PBEsol+D3 predicts that KMg4Sb3 (R-3m) has a calculated VBM–CBM gap of 0.67 eV.
sX-LDA gives In4As2PSb (No. 82) (+2% biaxial strain in (001), no Poisson relaxation) a total energy per atom referenced to zero strain of 9.058 meV per atom and a mean in-plane stress σ∥ (positive = tensile) of 2.402 GPa.
rVV10 gives BaGe2Br6 (C2/m) (remark: without LO-TO splitting) a highest optical phonon frequency at Γ of 157 cm^-1.
r2SCAN+rVV10 gives ZrTiSe2Te2 (No. 156) an electronic density of states near the Fermi level (within about 0.2 eV) of 0.278 states/eV per atom.
SevenNet-l3i5 (machine-learned potential) gives Ti2RhPtGa2 (No. 187) (biaxial ε∥ = +1.6%, (0001) plane) a V/N of 15.6 A^3/atom.
SevenNet-0 (machine-learned potential) gives Zr3CuPd2Al3 (No. 189) (remark: doubtful: it relaxed to a cell whose proportions differ from the given one's by over 8%) a V/N of 17.5 A^3/atom.
DFT (PBEsol) predicts that SnB2TiS6 (No. 148) (+1% biaxial strain in (0001), no Poisson relaxation) has a frequency of the lowest Γ-point optical mode (negative values denote imaginary frequencies) of 53.38 cm^-1.
PBEsol+DMFT predicts that GePdNi2Si2 (No. 99) has a maximum long-time d-shell magnetic moment in the paramagnetic phase of 0.050 μ_B, an instantaneous d-shell moment (maximum over sites) of 0.968 μ_B and a m*/m_band of 1.129.
PBEsol+DMFT predicts that ordered ZrW0.5Mo0.5 (No. 99) has a maximum long-time d-shell magnetic moment in the paramagnetic phase of 0.097 μ_B, an instantaneous d-shell moment (maximum over sites) of 1.728 μ_B and a m*/m_band of 1.018.
PBEsol+DMFT predicts that La2RuAlO6 (R-3) has a maximum long-time d-shell magnetic moment in the paramagnetic phase of 0.888 μ_B and an instantaneous d-shell moment (maximum over sites) of 1.367 μ_B.
optB88-vdW gives Sc2Hf3N4 (No. 164) a formation enthalpy of -1.92 eV atom⁻¹.
r2SCAN meta-GGA gives Mg2Ge2PBi3 (C2) (+4.5% shear strain between [001] and [010]) (remark: without LO-TO splitting) a highest optical phonon frequency at Γ of 348 cm^-1.
PET-OMat-S (machine-learned potential) gives CdAl2Te2Se2 (No. 5) a B0 of 29 GPa.
DFT-LDA gives CoNi3 (R-3m) (+2.4% biaxial strain in the (0001) plane, other dimensions held) a total magnetic moment per atom of 0.87 μ_B/atom. When unstrained CoNi3 (alloy, Fm-3m) is measured, the saturation moment per atom is 0.9625 μB (magnetic induction).
DD-r2SCANH gives Ba2Ca2IBr7 (No. 8) (constrained to the Sr2Ca2IBr7 lattice) a calculated VBM–CBM gap of 6.27 eV.
r2SCAN-L gives SrCaAu2Zn (No. 44) an electronic density of states near the Fermi level (within about 0.2 eV) of 0.448 states/eV per atom.
GW (G₀W₀@r2SCAN) predicts that ordered Mg0.25Hg0.75Te (No. 215) (remark: doubtful: differences from other cells or methods may come from unequal k-meshes, smearings or other settings) has a calculated lowest direct band-gap energy E_dir of 0.631 eV.
DFT-LDA predicts that LaInS2 (No. 166) has a formation enthalpy of -1.47 eV atom⁻¹.
optB88-vdW predicts that SrTiN2 (I-42d) has a hole effective mass (harmonic mean over directions) of 1.356 mₑ, a G_VRH of 24.37 GPa, a VRH-averaged elastic modulus E of 67.63 GPa, an elastic stiffness coefficient c11 of 224.8 GPa, an elastic stiffness coefficient c12 of 68.56 GPa and an elastic stiffness coefficient c13 of 83.05 GPa.
HISS predicts that Ba2CaSbBr2Cl (No. 123) has a V/N of 40.3 A^3/atom.
DFT (PBEsol) gives Mo2WRu3Ni6 (No. 12) (biaxial ε∥ = -3.6%, (001) plane) an electronic density of states near the Fermi level (within about 0.4 eV) of 0.852 states/eV per atom, a total energy per atom referenced to zero strain of 63.59 meV per atom and a mean in-plane stress σ∥ (positive = tensile) of -24.57 GPa.
DFT (PBEsol) predicts that Ni5Sn (No. 65) has a V/N of 11.7 A^3/atom.
r2SCAN0 predicts that In2CH2 (P-3m1) has a calculated lowest direct band-gap energy E_dir of 2.730 eV.
r2SCAN+rVV10 gives Cd2MnI5Cl (No. 8) a V/N of 33.8 A^3/atom.